First-principles data

GGA-PBEsol predicts that ScZr4Ru5 (110) (P4/mmm) (film 9.1 angstroms in thickness) has a calculated bandgap of 0.00 eV. r2SCAN meta-GGA predicts that YSc2N3 (100) (Pmmn) (film 6.5 angstroms in thickness) has a calculated bandgap of 1.30 eV. HSE06 hybrid DFT gives MgYAl4 (10-10) (P-3m1) (film 9.5 angstroms in thickness) a calculated bandgap of 0.00 eV. HSE06 hybrid DFT predicts that Nb2B3 (Cmcm) has a calculated bandgap of 0.00 eV. HSE06 hybrid DFT gives Rb2CdFCl3 (Immm) a calculated bandgap of 4.90 eV. HSE06 hybrid DFT predicts that TiIrGe (001) (Pnma) (film 11.0 angstroms in thickness) has a calculated bandgap of 0.00 eV. In the lab, bulk TiIrGe (Pnma) shows a band gap of 0 eV (a metal, no gap). r2SCAN meta-GGA gives Si2C3 (Cm) a calculated bandgap of 0.99 eV. optB86b-vdW predicts that Bi2PoSe2 (R3m) has a calculated bandgap of 0.40 eV. r2SCAN meta-GGA gives beta-HfMo2O8 (C2/c) a calculated bandgap of 3.28 eV. HSEsol gives V4Cr (10-11) (R-3m) (film 10.3 angstroms in thickness) a calculated bandgap of 0.00 eV. HSE06 hybrid DFT gives ScAgCrWO8 (I-4m2) a calculated bandgap of 1.81 eV. r2SCAN meta-GGA gives Ba2ZnBiSb (Cmc21) a calculated bandgap of 0.29 eV. GGA-PBEsol gives Ba2IrO6 (110) (Fm-3m) (film 8.6 angstroms in thickness) a calculated bandgap of 0.00 eV. HISS gives KNaGdTaO5 (100) (P4/nmm) (film 11.3 angstroms in thickness) a calculated bandgap of 4.71 eV. HSEsol predicts that Mn4CuS8 (F-43m) (remark: not the ground state) has a calculated bandgap of 0.00 eV. OFR2 predicts that Ta2NbTe4 (Pm) has a calculated bandgap of 0.00 eV. r²SCAN+rVV10 gives Y2Ni2Cu3 (100) (C2/m) (film 4.4 angstroms in thickness) a calculated bandgap of 0.00 eV. GGA-PBEsol gives the (100) surface of KMnSb (P4/nmm) (11.4 Å film) (remark: not the ground state) a calculated bandgap of 0.00 eV. WC predicts that Ca3Tl4Al2 (C2/m) has a calculated bandgap of 0.00 eV. r2SCAN meta-GGA gives CuCd2GaTe2S2 (C2) a calculated bandgap of 0.82 eV. HSE06 hybrid DFT predicts that a film with its surfaces parallel to the (001) planes of CrPd4 (t ≈ 8 Å, outermost Cr atoms replaced with Ta) has a calculated bandgap of 0.00 eV. r2SCAN meta-GGA predicts that the (001) surface of TiO2 (Pnma) (13.6 Å film) has a calculated bandgap of 3.02 eV. Measurements on bulk TiO2 (phase not stated) find a band gap of 3.2 eV. HSE12s gives Au2Cu3InSn6 (11-20) (R-3) (film 11.2 angstroms in thickness) a calculated bandgap of 0.00 eV. HSE12 predicts that SrY2F8 (C2) has a calculated bandgap of 9.54 eV.